r²SCAN gives MgHgZn2Se4 (I-42m) a mean atomic volume of 25.1 Å3/atom.

r²SCAN gives CPbY$_3$ (3 1 0) (No. 221) a work function of 2.93 eV.

r²SCAN predicts that NiSnY (No. 62) (remark: metallic, and in good metals electrons carry most of the heat) has a Debye sound velocity of 2.84 km/s, a maximum sound velocity over all directions of 4.99 km/s, a min. single-crystal sound speed (all directions) of 2.01 km/s, a polycrystalline acoustic impedance of 34.1 MRayl and a κ$_{min}$ (Cahill, 300 K) of 0.68 W/m-K.

r²SCAN predicts that InN$_3$Y$_4$ (No. 194) has a bulk modulus B of 118 GPa.

r²SCAN predicts that Na2MnTiS4 (P2/m) has a ρ of 3.07 g cm⁻³, a signed distance to the hull of all other phases (positive above) of 9 meV per atom, an E$_{coh}$ per atom of 4.13 eV/atom and a D(E$_F$) of 0.17 per eV per atom.

diffusion Monte Carlo on cohesion (with LDA's fixed nodes) gives Ba$_4$O$_{18}$Sb$_3$Sr$_2$Y$_3$ (No. 1) a DMC cohesive energy of 5.745 eV/atom.

r²SCAN predicts that Cl$_8$Li$_5$Sc (No. 65) has a computed band gap of 4.40 eV.

r²SCAN predicts that GeMnTa (No. 189) has a mean atomic volume of 15.0 Å3/atom.

HSE gives Hf$_{15}$O$_{32}$Si (No. 1) a computed band gap of 5.83 eV.

r²SCAN predicts that Fe$_2$GaMn (No. 71) has a mean atomic volume of 12.8 Å3/atom.

r2SCAN+rVV10 gives 1T-GeS2 (P-3m1) an E$_{form}$ of -0.29 eV/atom. In experiments on GeS2 (P21/c), the formation enthalpy is -0.431 eV per atom (at 298 K, by fluorine bomb calorimetry).

AMSET (on r2SCAN's bands) predicts that AsSbSe$_3$ (No. 14) (light: 638, lifetime: 1, gap: HSE06, bands: semilocal) has a μ$_e$ in the photovoltaic cell of 16.7 cm2/V·s and a hole mobility μ$_p$ in the solar cell of 45.7 cm2/V·s.